{"compound": "I1 La1 Nb2 Ni1 O7", "space_group": "P4/mmm, tetragonal", "method": "AM05", "calculated electronic band gap [eV]": 0.00}
{"compound": "MnCu3Zn4", "space_group": "P4/mmm", "system": "-0.75% biaxial strain in the (100) plane", "method": "DFT (r2SCAN)", "calculated electronic band gap [eV]": 0.00}
{"compound": "Fe1 Na1 O6 Sb2", "space_group": "R3, rhombohedral", "method": "hybrid DFT (HSE06)", "remark": "not the ground state", "calculated electronic band gap [eV]": 2.95}
{"compound": "Fr4AuBr3", "space_group": "Cmmm", "method": "SCAN0", "calculated electronic band gap [eV]": 4.69}
{"compound": "In3 Pd2", "space_group": "P-3m1, trigonal", "system": "under biaxial strain of +2.4% in the (0001) plane", "method": "HSEsol", "calculated electronic band gap [eV]": 0.00}
{"compound": "Ga2PAs", "space_group": "P-3m1", "system": "on the lattice of Al2PAs", "method": "PBEsol+D3(BJ)", "calculated electronic band gap [eV]": 0.00, "experiment": "unstrained Ga2PAs (alloy, F-43m): band gap 2.0 eV (300 K)"}
{"compound": "RbMnSb", "space_group": "P4/nmm", "system": "on the lattice of RbMnAs", "method": "DFT (LDA)", "remark": "doubtful: it relaxed to a cell whose proportions differ from the given one's by over 8%", "calculated electronic band gap [eV]": 0.00}
{"compound": "Mo8 Nb2 Ta1", "space_group": "C2/m, monoclinic", "system": "under biaxial strain of +2% in the (001) plane", "method": "HISS+SOC", "calculated electronic band gap [eV]": 0.00}
{"compound": "Al1 Ce1 Ni1 Sn3", "space_group": "Cmcm, orthorhombic", "method": "DFT (LDA)", "calculated electronic band gap [eV]": 0.00}
{"compound": "Ba3 O9 Rh2 Sr1", "space_group": "P-3m1, trigonal", "system": "pressure: 1.5 GPa", "method": "PBEsol+DMFT", "calculated electronic band gap [eV]": 0.00}
{"compound": "As2 Be1", "space_group": "C2/c, monoclinic", "system": "under biaxial strain of -0.8% in the (001) plane", "method": "TPSSh", "calculated electronic band gap [eV]": 0.94}
{"compound": "Co1 Ni3 Pt4", "space_group": "I4/mmm, tetragonal", "system": "pressure: 4.5 GPa", "method": "optPBE-vdW", "calculated electronic band gap [eV]": 0.00}
{"compound": "Cu3 O12 W4 Y1", "space_group": "Im-3, cubic", "method": "rMS-RPBEl", "calculated electronic band gap [eV]": 0.00}
{"compound": "Zr3S4Te2", "space_group": "P3m1", "system": "at 4.5 GPa", "method": "HSE06+D3(BJ)", "calculated electronic band gap [eV]": 0.00}
{"compound": "O4 Ru1", "space_group": "C2/c, monoclinic", "method": "HSE06+D3(BJ)", "calculated electronic band gap [eV]": 3.50}
{"compound": "Br1 C1 N1", "space_group": "Pmmn, orthorhombic", "method": "GW (G0W0 from r2SCAN)", "calculated electronic band gap [eV]": 8.67}
{"compound": "ordered Mg0.5Zn0.5S", "space_group": "P-4m2, tetragonal", "system": "(001)-plane biaxial strain: +1.5%, cell clamped out of plane", "method": "DD-r2SCANH", "calculated electronic band gap [eV]": 4.38}
{"compound": "Cd1 Cu2 Ge1 Se2 Te2", "space_group": "Fmm2, orthorhombic", "system": "[100] axis strained uniaxially by -1.6%", "method": "DFT (r2SCAN)", "calculated electronic band gap [eV]": 0.00}
{"compound": "Cr1 Fe1 V2", "space_group": "Fm-3m, cubic", "system": "+3% shear, axes [110] and [001]", "method": "r2SCAN+rVV10", "calculated electronic band gap [eV]": 0.00}
{"compound": "Co2 Fe5 Pt1", "space_group": "R3m, rhombohedral", "method": "PBEsol+DMFT", "calculated electronic band gap [eV]": 0.00}
{"compound": "Fe1 O6 Ru1 Ti2", "space_group": "Cm, monoclinic", "method": "DFT (r2SCAN)", "calculated electronic band gap [eV]": 0.00}
{"compound": "fcc Ar", "space_group": "Fm-3m", "method": "HSE06+D3", "calculated electronic band gap [eV]": 10.16, "experiment": "band gap 14.15 eV (fcc)"}
{"compound": "N1 Zr3", "space_group": "P6_322, hexagonal", "method": "MN12-SX", "calculated electronic band gap [eV]": 0.00}
{"compound": "H4 Mg1 Rb2", "space_group": "I4/mmm, tetragonal", "system": "at the lattice parameters of Cs2MgH4", "method": "DFT (LDA)", "calculated electronic band gap [eV]": 2.89}
{"compound": "HfGeSi2O8", "space_group": "P3", "system": "+1.6% biaxial strain in the (0001) plane, other dimensions held", "method": "HSE06@PBE", "calculated electronic band gap [eV]": 6.38}
{"compound": "CsRb3Zn2Sn2", "space_group": "Pm", "method": "DFT-PBEsol", "calculated electronic band gap [eV]": 0.50}
{"compound": "ordered Sn0.1Si0.4Ge0.5", "space_group": "Imm2, orthorhombic", "system": "+6.75% shear, axes [100] and [001]", "method": "GFN1-xTB (tight binding)", "calculated electronic band gap [eV]": 0.00}
{"compound": "Ba2CoNiSb2", "space_group": "P-6m2", "method": "PBEsol+DMFT", "calculated electronic band gap [eV]": 0.00}
{"compound": "C4H9NO2Se", "space_group": "P-1, triclinic", "method": "B3LYP+SOC", "calculated electronic band gap [eV]": 5.43}
{"compound": "MgMn2Pt9", "space_group": "P4/mmm", "method": "DFT (r2SCAN)", "calculated electronic band gap [eV]": 0.00}
{"compound": "ordered HfSi1.5Ge0.5", "space_group": "Amm2, orthorhombic", "method": "BEEF-vdW", "calculated electronic band gap [eV]": 0.00}
{"compound": "Al1 In1 Se6 Zn3", "space_group": "R3, rhombohedral", "system": "under biaxial strain of +3% in the (0001) plane", "method": "DFT (r2SCAN)", "calculated electronic band gap [eV]": 1.66}